Computed values

Bi6Cu3S10I (Pnma)
functional: HSEsol
volume: 23 Å³/atom
measured: volume 23.98 Å³/atom (296 K, diffraction)

Li2GeO3 (Cmc21)
functional: B3LYP
remark: the highest of several in any direction
LO phonon at Γ: 889 cm⁻¹

cadmium ferrite (CdFe2O4)
functional: B3LYP
remark: in its own antiferromagnetic order
net moment: 0.0 μB/atom

Na2MoO4 (Fd-3m)
functional: r2SCAN+rVV10
cohesive energy: 5.07 eV per atom